formula & space group & system & expt. & method & remark & result \\
\hline
Au2SrSe4 & I41/a & - & - & GGA-PBEsol & - & calculated minimum direct band gap 0.499 eV \\
GeWO5 & Pmma & - & - & CHGNet 0.3.0 (machine-learned potential) & - & lowest optical phonon frequency at Γ (imaginary shown as negative) -182.8 cm-1 \\
CuO & P42/mmc & -0.75% biaxial strain in the (001) plane & - & GGA-PBE & - & electronic density of states near the Fermi level (within about 0.2 eV) 0.559 states/eV per atom; average band velocity magnitude at EF 2.969 10⁵ m/s; E_strained − E_unstrained 1.270 meV/atom; mean in-plane normal stress in the tension-positive convention -1.445 GPa \\
ReTlS4 & I41/amd & pressurized to 2 GPa & - & PET-OMAD-S (machine-learned potential) & - & average volume per atom 26 Å^3/atom \\
ReV2NbZr2 & C2/m & -1.5% isotropic strain within the (010) plane & - & GGA-PBEsol & - & average volume per atom 17 Å^3/atom \\
GaInSc2O6 & P-3m1 & [0001] axis strained uniaxially by +1.5% & - & SevenNet-l3i5 (machine-learned potential) & - & E_strained − E_unstrained 1.885 meV/atom; axial stress under uniaxial loading (tensile positive) 3.192 GPa \\
W3Mo3B2P2 & Amm2 & - & - & PET-MAD-S 1.6 (machine-learned potential) & - & heat of formation -0.2 eV/atom \\
Ag3VO4 & P-1 & +2% biaxial strain in the (001) plane & - & GGA-PBEsol & doubtful: it relaxed to a cell whose proportions differ from the given one's by over 8% & electron effective mass 1.27 m₀ \\
hcp aluminum & P63/mmc & - & Al (Fm-3m): volume = 16.60 Å³/atom (diffraction) & GGA-PBEsol & - & average volume per atom 16 Å^3/atom \\
NbSiC2 & R3m & - & - & GGA-PBE & - & electronic density of states near the Fermi level (within about 0.2 eV) 0.469 states/eV per atom; average band velocity magnitude at EF 3.335 10⁵ m/s \\
TiPb9O11 & P4 & - & - & LDA & - & hole conductivity effective mass (directional harmonic mean) 1.585 m₀ \\
GeHf2C2Sn & P3m1 & - & - & LDA & - & average volume per atom 18 Å^3/atom \\